DFT results

compound, symmetry, functional, remark, result, expt.
Ti2Nb2C3, I4/mmm, DFT (r2SCAN), -, density 6.167 g/cm³; mean distance to the nearest neighbour 2.145 Å; lattice constant a 4.404 Å; lattice constant c 8.819 Å; mean distance from the Nb site to its 5 nearest neighbours 2.178 Å, -
Ti₃Pt₃Pb₂Si, "P3m1, #156", DFT (r2SCAN), -, density 11.12 g/cm³; mean distance to the nearest neighbour 2.582 Å; lattice constant a 4.321 Å; lattice constant c 10.82 Å; mean distance from the Pb site to its 4 nearest neighbours 2.720 Å, -
inverse Heusler Mn₂NiSn, -, DFT (r2SCAN), not the ground state, density 7.828 g/cm³; mean distance to the nearest neighbour 2.705 Å; lattice constant a 6.247 Å; mean distance from the Ni site to its 8 nearest neighbours 2.705 Å, a = 6.1 Å
Ag2TlBiI4Br2, P1, DFT (r2SCAN), -, density 5.564 g/cm³; mean distance to the nearest neighbour 2.856 Å; lattice constant a 7.544 Å; lattice constant b 7.630 Å; lattice constant c 8.373 Å; mean distance from the Ag site to its 6 nearest neighbours 3.193 Å, -